silver subfluoride (Ag2F) (P-3m1), +2% uniaxial deformation along [1-100], cell otherwise fixed by PBE+D3(BJ) → D(E) averaged from about 0.2 eV below to about 0.2 eV above EF 0.123 states/eV per atom
TiNbC2 (P4/mmm) by DFT-LDA → D(E) averaged from about 0.2 eV below to about 0.2 eV above EF 0.322 states/eV per atom, mean Fermi velocity ⟨vF⟩ 6.343 10⁵ m/s, free-carrier plasma energy averaged over all directions 5.899 eV, basal-plane Drude plasma energy ħω_p 5.842 eV, free-carrier plasma energy in the c direction 6.013 eV, directionally averaged resistivity–mean free path product 9.533 10⁻¹⁶ Ω m²
L12 TiPd3, uniaxial [001] strain of +1.6% by vdW-DF-cx (remark: doubtful) → D(E) averaged from about 0.2 eV below to about 0.2 eV above EF 0.350 states/eV per atom
ZrTaSi (Ima2) by vdW-DF2 → D(E) averaged from about 0.2 eV below to about 0.2 eV above EF 0.584 states/eV per atom
NiI (Fm-3m) by DFT-LDA → D(E) averaged from about 0.2 eV below to about 0.2 eV above EF 0.723 states/eV per atom, mean Fermi velocity ⟨vF⟩ 6.157 10⁵ m/s
AlB2-type TaB2 (P6/mmm) by DFT (PBE) → D(E) averaged from about 0.2 eV below to about 0.2 eV above EF 0.332 states/eV per atom, mean Fermi velocity ⟨vF⟩ 8.748 10⁵ m/s
In3N2P (P3m1) by r2SCAN meta-GGA → D(E) averaged from about 0.2 eV below to about 0.2 eV above EF 0.099 states/eV per atom, directionally averaged resistivity–mean free path product 79.37 10⁻¹⁶ Ω m², basal-plane ρλ 66.09 10⁻¹⁶ Ω m²
YCu2In (Fm-3m), in the unit cell of YAg2In by DFT (PBEsol) → D(E) averaged from about 0.2 eV below to about 0.2 eV above EF 0.410 states/eV per atom, mean Fermi velocity ⟨vF⟩ 6.593 10⁵ m/s
LaRuSi3 (I4mm) by r2SCAN meta-GGA → D(E) averaged from about 0.2 eV below to about 0.2 eV above EF 0.353 states/eV per atom, free-carrier plasma energy averaged over all directions 4.261 eV, basal-plane Drude plasma energy ħω_p 3.831 eV, free-carrier plasma energy in the c direction 5.011 eV, directionally averaged resistivity–mean free path product 17.00 10⁻¹⁶ Ω m², basal-plane ρλ 20.80 10⁻¹⁶ Ω m²
TaSiC2 (P-4m2) by optB88-vdW → D(E) averaged from about 0.2 eV below to about 0.2 eV above EF 0.240 states/eV per atom
YB6 (Pm-3m), +4.5% equibiaxial strain in (001), other strain components zero by LAK → D(E) averaged from about 0.2 eV below to about 0.2 eV above EF 0.130 states/eV per atom
HfNi2Ga (Fm-3m) by DFT-LDA → D(E) averaged from about 0.2 eV below to about 0.2 eV above EF 0.689 states/eV per atom, mean Fermi velocity ⟨vF⟩ 3.680 10⁵ m/s
Ni3InN (Pm-3m) by TPSS → D(E) averaged from about 0.2 eV below to about 0.2 eV above EF 0.390 states/eV per atom
HfWC (P3m1) by r2SCAN meta-GGA → D(E) averaged from about 0.2 eV below to about 0.2 eV above EF 0.241 states/eV per atom, mean Fermi velocity ⟨vF⟩ 2.386 10⁵ m/s, modulus of rigidity (Hill average) 127.6 GPa, Young's modulus (Voigt–Reuss–Hill average) 326.9 GPa, single-crystal elastic constant C11 437.9 GPa, single-crystal elastic constant C12 162.5 GPa
AlZrCSi (P4/mmm) by DFT (PBE) → D(E) averaged from about 0.2 eV below to about 0.2 eV above EF 0.524 states/eV per atom, mean Fermi velocity ⟨vF⟩ 5.628 10⁵ m/s
AlB2-type YSi2 by DFT (PBE) → D(E) averaged from about 0.2 eV below to about 0.2 eV above EF 0.606 states/eV per atom, mean Fermi velocity ⟨vF⟩ 6.795 10⁵ m/s
CdSnS2 (P-4m2), on the lattice of CdZnS2 by MS2 (remark: doubtful) → D(E) averaged from about 0.2 eV below to about 0.2 eV above EF 0.219 states/eV per atom
rock-salt YS (Fm-3m), +1% uniaxial strain along [110] by DFT (PBE) → D(E) averaged from about 0.2 eV below to about 0.2 eV above EF 0.463 states/eV per atom, mean Fermi velocity ⟨vF⟩ 8.552 10⁵ m/s, free-carrier plasma energy averaged over all directions 6.709 eV, directionally averaged resistivity–mean free path product 10.09 10⁻¹⁶ Ω m², strain energy 0.365 meV atom⁻¹, axial stress under uniaxial loading (tensile positive) 0.655 GPa
Al by WC → D(E) averaged from about 0.2 eV below to about 0.2 eV above EF 0.407 states/eV per atom, free-carrier plasma energy averaged over all directions 12.51 eV, directionally averaged resistivity–mean free path product 4.963 10⁻¹⁶ Ω m² [measured: plasma energy = 14.8 eV, product of resistivity and mean free path = 7.6 10⁻¹⁶ Ω m² (single crystal, by Fuchs' model, residual resistivity against thickness)]
TcSi (P2_13) by DFT (PBE) → D(E) averaged from about 0.2 eV below to about 0.2 eV above EF 0.716 states/eV per atom
ZrCu2Zn (Fm-3m) by DFT-LDA → D(E) averaged from about 0.2 eV below to about 0.2 eV above EF 0.311 states/eV per atom, mean Fermi velocity ⟨vF⟩ 5.682 10⁵ m/s
Mo3Cu (Pm-3m) by DFT-LDA → D(E) averaged from about 0.2 eV below to about 0.2 eV above EF 0.582 states/eV per atom, mean Fermi velocity ⟨vF⟩ 6.209 10⁵ m/s
TaMoN (R3m) by DFT (PBEsol) → D(E) averaged from about 0.2 eV below to about 0.2 eV above EF 0.591 states/eV per atom, mean Fermi velocity ⟨vF⟩ 4.067 10⁵ m/s, modulus of rigidity (Hill average) 83.85 GPa, Young's modulus (Voigt–Reuss–Hill average) 230.3 GPa, single-crystal elastic constant C11 410.2 GPa, single-crystal elastic constant C12 226.7 GPa
antiperovskite Sc3InN by DFT (PBEsol) → D(E) averaged from about 0.2 eV below to about 0.2 eV above EF 0.460 states/eV per atom, free-carrier plasma energy averaged over all directions 2.963 eV, directionally averaged resistivity–mean free path product 19.89 10⁻¹⁶ Ω m²